Simulation summary

crystal, space group, system, functional, remark, result, measured
Si3Ge, "Imm2, #44", "C-for-Ge substitution, 1 out of 8", revPBE, doubtful: it includes the strain energy of another functional's geometry, substitution energy 1.8 eV, -
HfTi2V2N5, Immm, -, DFT-PBE, -, density of states within about 0.2 eV of the Fermi level 0.625 states/eV per atom, -
rock-salt TiN (001), "Fm-3m, #225", t_film = 10.4 Å, DFT (LDA), -, surface energy 1.7 J/m2, -
Zn4CdSe5 (11-20), "R3m, #160", t_film = 8.2 Å, DFT (r2SCAN), -, theoretical band gap 2.1 eV, "Cd0.2Zn0.8Se (alloy, zincblende, F-43m): band gap 2.37 eV (film, 300 K, spectroscopic ellipsometry)"
Cd5STe4, R3m, "(11-20) surface, 6.7 Å film", DFT-PBE, -, ionization potential 5.0 eV, -
MoSeTe, "Cm, #8", -, r²SCAN+rVV10, -, lattice constant a 28.21 Å; lattice constant b 3.424 Å; lattice constant c 5.922 Å; density 7.184 g/cm³; mean distance to the nearest neighbour 2.599 Å; β of the conventional cell 102.1 °, -
Ga3As2Sb, Imm2, "(010) surface, 12.5 Å film", PBE+D3(BJ), -, electron affinity 4.0 eV, -
LiSbTi2S6, "R3, #146", "neutral S self-interstitial, 30-atom supercell", hybrid DFT (HSE06), -, theoretical widest gap near the Fermi level 0.848 eV; theoretical gap between filled and empty levels 0.848 eV, -
alpha-quartz SiO2 (0001), "P3_121, #152", t_film = 9.2 Å, DFT-PBEsol, doubtful: it includes the strain energy of another functional's geometry, surface energy 2.4 J/m2, "SiO2 (quartz, P3121): mean surface energy 0.78 J/m² (powder)"
YKF4 (11-20), "R-3m, #166", t_film = 8.1 Å, DFT-PBE, -, electron affinity 1.3 eV, -
α-V2O5, -, "two-dimensional crystal, 1 ML", DFT (LDA), -, ionization potential 9.1 eV, -
GaSc2N3, "Immm, #71", -, r²SCAN+D3(BJ), -, shear modulus (Hill average) 138.5 GPa; Young's modulus (Hill average) 343.7 GPa; Poisson's ratio (Hill average) 0.241; longitudinal speed of sound in a polycrystal 8.804 km/s; transverse speed of sound in a polycrystal 5.142 km/s; elastic Debye temperature 771.5 K, -
Sn3GeS4Se4, "P3m1, #156", "two-dimensional crystal, number of layers: 2", DFT (LDA), -, hole mass (harmonic mean over directions) 0.607 m_e, -
ZnHgSSe (11-20), "P3m1, #156", t_film = 6.1 Å, r²SCAN+D4, -, electron affinity 4.1 eV, -
ZrPI, "P3m1, #156", "two-dimensional crystal, number of layers: 3", PBE+D3(BJ), -, cleavage energy 0.6 J/m2, -
Al2AsSb (11-20), "R3m, #160", t_film = 6.3 Å, DFT-PBE, -, ionization potential 5.1 eV, -
Si, Ia-3, -, PET-OMat-S (machine-learned potential), -, volume 18 Å³/atom, volume 18.26 Å³/atom (diffraction)
AlWAs, "I4mm, #107", -, rSCAN, doubtful: it includes the strain energy of another functional's geometry, formation energy -0.1 eV/atom, -
cubic GaAs (110), -, t_film = 12.2 Å, DFT-PBE, -, ionization potential 4.9 eV, ionisation energy 5.56 eV ((110) face)
InGaSb2, P3m1, "neutral In-on-Ga antisite (site 3 of 3), 36-atom cell", DFT (LDA), -, mean outward shift of the defect site's first shell of neighbours 0.129 Å; largest shift of a host atom 0.153 Å, -
cubic Li2S, -, -, DFT-PBE, -, theoretical band gap 3.4 eV, -
Mn2DySi2, "I4/mmm, #139", -, DFT (r2SCAN), -, theoretical band gap 0.0 eV, -
GaAl4AsSb4, P1, "Zn substituting for Al (site 1 of 4), 1 in 12", DFT-PBE, -, theoretical gap between filled and empty levels 0.000 eV, -
HfSeTe, P3m1, -, LDA+SOC, -, density of states within about 0.2 eV of the Fermi level 0.251 states/eV per atom; mean Fermi velocity 4.247 10⁵ m/s, -
AlInAsSb, "Pmm2, #25", -, SCAN, -, theoretical widest gap near the Fermi level 0.380 eV; theoretical gap between filled and empty levels 0.380 eV, -
Re6V2Zr3Hf, "P3m1, #156", -, DFT-PBE, -, density 13.42 g/cm³; mean distance to the nearest neighbour 2.762 Å; lattice constant a 5.306 Å; lattice constant c 8.486 Å; mean distance from Hf to its 16 nearest neighbours 3.119 Å; mean distance from Zr to its 16 nearest neighbours 3.123 Å, -
CuYAsP (100), "P4/nmm, #129", t_film = 3.8 Å, DFT (r2SCAN), doubtful: it includes the strain energy of another functional's geometry, surface energy 1.1 J/m2, -
B1 AgCl (001), -, t_film = 5.4 Å, DFT-PBEsol, -, electron affinity 4.5 eV, AgCl (Fm-3m): electron affinity 3 eV
InSe, "R3m, #160", "two-dimensional crystal, 1 ML", HSE06@PBE, -, electron affinity 4.1 eV, "InSe (layered, R3m): electron affinity 4.45 eV (few layers)"
normal spinel In2MgS4, -, -, DFT-PBE, -, static dielectric constant 13, -
AlZnIr4B4, "C2/m, #12", -, PET-OMat-S (machine-learned potential), doubtful: it relaxed to a cell whose proportions differ from the given one's by over 8%, formation energy -0.4 eV/atom, -
VTi2N3 (001), "I4/mmm, #139", t_film = 12.5 Å, r²SCAN+rVV10, -, density of states within about 0.2 eV of the Fermi level 0.514 states/eV per atom, -